First-principles data

* Pd₂Si₂TiW (space group P2₁/m), using the TiWNi₂Si₂ cell parameters: DFT (PBEsol) power reflection coefficient at 589 nm 54.31 %, real part of the complex refractive index at 589 nm 3.746, optical constant k at λ = 589 nm 3.204, real part of the complex refractive index at 193 nm 2.141, optical constant k at λ = 193 nm 2.140
* Co₂Ga₂Ir₂MnZn (space group P4mm): PBEsol+DMFT largest local d moment surviving at long times in the paramagnet 3.455 Bohr magnetons, highest instantaneous on-site magnetic moment of the d electrons 3.641 Bohr magnetons
* Pd₂S (space group P6₃/mmc): PET-MAD-S 1.6 (machine-learned potential) cell volume per atom 15.9 Å^3/atom
* URuB4 (space group Cmmm), +3% uniaxial strain along [001]: HSE06 hybrid DFT near-Fermi-level density of states (DOS, window half-width ≈ 0.4 eV) 0.323 states/eV per atom
* CuIrSc₂ (space group Fm3̄m): optB86b-vdW E_form -0.73 eV per atom
* L10 FePt, under biaxial strain of -0.8% in the (001) plane: r2SCAN+rVV10 (remark: not the ground state) magnetic moment 0.00 Bohr magnetons per atom; vs measured: unstrained FePt (P4/mmm): net moment = 1.7 μB/atom
* Ag₅Pd₅Sn₂ (space group Pmmm), Pmmm site ordering, fraction of unlike pairs = 33%: DFT (PBEsol) near-Fermi-level density of states (DOS, window half-width ≈ 0.4 eV) 0.356 states/eV per atom, relative energy taking the Pmmm atomic ordering with 67% unlike-species pairs as zero 18.31 meV atom⁻¹
* Cr₂CuPt₉ (space group P4/mmm): MACE-MPA-0 (machine-learned potential) cell volume per atom 14.9 Å^3/atom
* Cr4CoGaS8 (space group F-43m): DFT (PBEsol) (remark: doubtful) magnetic moment 0.67 Bohr magnetons per atom
* Ag₂S₃ (space group Immm): r2SCAN meta-GGA cell volume per atom 19.4 Å^3/atom
* ZrGe2 (space group I4/mmm): DFT-LDA near-Fermi-level density of states (DOS, window half-width ≈ 0.2 eV) 0.993 states/eV per atom, average band velocity magnitude at EF 3.869 10⁵ m/s
* Ga₅HfMn₂ (space group I4/mmm), AFM, alternating (110) planes: DFT (PBEsol) near-Fermi-level density of states (DOS, window half-width ≈ 0.4 eV) 0.585 states/eV per atom, maximum local spin moment 2.231 Bohr magnetons, energy difference ΔE with respect to the ferromagnetically initialised state 166.1 meV per Mn atom